{"compound": "K2Sn2O3", "space_group": "I213", "system": "-0.8% biaxial strain in the (111) plane", "method": "WC", "remark": "doubtful", "effective mass of electrons [m0]": 0.69}
{"compound": "hafnium zirconium titanium nitride (Hf2ZrTiN4)", "space_group": "Cmmm", "method": "PBEsol", "electronic DOS in a window of about ±0.2 eV centered on the Fermi energy [states/eV per atom]": 0.350}
{"compound": "trigonal Te", "space_group": "P3121", "method": "PBE+D3(BJ)", "bulk modulus [GPa]": 37, "lab value": "bulk modulus 23 GPa (298 K, isothermal)"}
{"compound": "Cd3S2Se", "space_group": "I-4m2", "method": "SCAN", "atomic volume [Å³/atom]": 26.3}
{"compound": "aluminum zirconium oxide (Al2Zr2O7)", "space_group": "C2/m", "method": "HSE06@PBE", "calculated band gap [eV]": 5.54}
{"compound": "zincblende SnC", "space_group": "F-43m", "system": "uniaxial [110] strain of -1.6%", "method": "PBEsol+D3(BJ)", "atomic volume [Å³/atom]": 15.4}
{"compound": "silver indium telluride (AgInTe2)", "space_group": "P3m1", "method": "PBEsol", "formation energy [eV per atom]": -0.16, "lab value": "AgInTe2 (I-42d): formation enthalpy -115 kJ/mol (at 298 K, by electromotive force measurements)"}
{"compound": "Ru2Pt", "space_group": "P-62m", "method": "PBE", "formation energy [eV per atom]": 0.06}